Simulation summary

With RPBE, we obtain for L10 CoPt [P4/mmm] a magnetization M of 1.15 Bohr magnetons per atom. In the lab, it shows a net moment of 1.2 μB/atom.